First-principles data

At the r2SCAN level, the (100) surface of AuTlS2 (P4/mbm) (3.7 Å film) shows a computed VBM–CBM gap of 0.55 eV. At the HSE12s level, MoV4 (#166) shows a computed VBM–CBM gap of 0.00 eV. According to LDA, a (101) slab of Ga4Ti2La (#139) (film 12.7 angstroms in thickness) has a computed VBM–CBM gap of 0.00 eV. According to HISS+SOC, a (110) slab of BiF3 (#63) (film 13.7 angstroms in thickness) has a computed VBM–CBM gap of 6.04 eV. At the r2SCAN level, HfMgN2 (#43) shows a computed VBM–CBM gap of 2.94 eV. At the HSE06 level, ZnSr2NAs (#11) shows a computed VBM–CBM gap of 1.51 eV. According to HSE12s, SnGaZr4C2 (#187) has a computed VBM–CBM gap of 0.00 eV. According to HSE12s, a (10-10) slab of AlTi2 (#194) (film 11.7 angstroms in thickness) has a computed VBM–CBM gap of 0.00 eV. According to OFR2, a (0001) slab of Sn4Pd2Sb (#166) (film 9.5 angstroms in thickness) has a computed VBM–CBM gap of 0.00 eV. As measured, PtO2 (P-3m1) has a band gap of 1.8 eV (nanostructure, quoted from Jin et al.). According to HSE06, pyrite-type PtO2 has a computed VBM–CBM gap of 1.20 eV. At the HSEsol+SOC level, InAgLaSr (#216) shows a computed VBM–CBM gap of 0.00 eV. According to PBEsol, Al2NP (#26) has a computed VBM–CBM gap of 0.48 eV. At the vdW-DF3-opt2 level, a (010)-oriented film of Rh2Ti (slab thickness of about 8 Å) shows a computed VBM–CBM gap of 0.00 eV. At the WC level, MgIn8 (I4/mmm) shows a computed VBM–CBM gap of 0.00 eV. According to HISS, a (110) slab of InAu4Sc5 (#123) (film 9.5 angstroms in thickness) has a computed VBM–CBM gap of 0.00 eV. According to HSE12s, a (10-10) slab of NiPo (#194) (film 7.2 angstroms in thickness) has a computed VBM–CBM gap of 0.00 eV. According to HSE06+D3(BJ), a 2D form of Pt5Se9Te (#8) (number of layers: 2) has a computed VBM–CBM gap of 0.81 eV. As measured, YGe (Cmcm) has a band gap of 0 eV (metallic, no gap). According to r2SCAN+rVV10, YGe (I41/amd) has a computed VBM–CBM gap of 0.00 eV. According to HISS, a (101) slab of Zr2N2O (#139) (film 11.3 angstroms in thickness) has a computed VBM–CBM gap of 3.70 eV. According to r2SCAN, a (100) film of ZrAu2Al2 (about 8 Å thick, with Ga for the outermost Al) has a computed VBM–CBM gap of 0.00 eV. At the HSE12s level, a (010) slab of In2B2PAs3 (#8) (film 7.5 angstroms in thickness) shows a computed VBM–CBM gap of 0.81 eV. At the HSE06 level, CrSeI (#59) shows a computed VBM–CBM gap of 0.94 eV. At the PBEsol level, a (100)-oriented film of Mn2CaNP (thickness t ≈ 7 Å (ordered-cell indices)) shows a computed VBM–CBM gap of 0.00 eV. At the HSE06 level, Ni2TiHf2 (#71) shows a computed VBM–CBM gap of 0.00 eV.